La2O3 (P6/mmm) (-1% biaxial strain in the (0001) plane) was studied in HSE06@PBE, where its calculated minimum direct band gap equals 3.439 eV. As measured, La2O3 (C-form, Ia-3) has an optical gap of 5.6 eV (film, onset of strong absorption, UV absorption edge).

Within HSE03, Li4LaNbN4 (P2/m) is found to have a calculated minimum direct band gap of 1.605 eV.

Within HSE06, BaSrTi2O6 (Cm) is found to have a calculated minimum direct band gap of 4.058 eV. In experiments on BaSrTi2O6 (alloy, Pm-3m), the smallest direct gap is 3.96 eV (film, optical transmittance).

W2SSeTe2 (P3m1) was studied in HSE06@PBE, where its calculated minimum direct band gap equals 1.493 eV.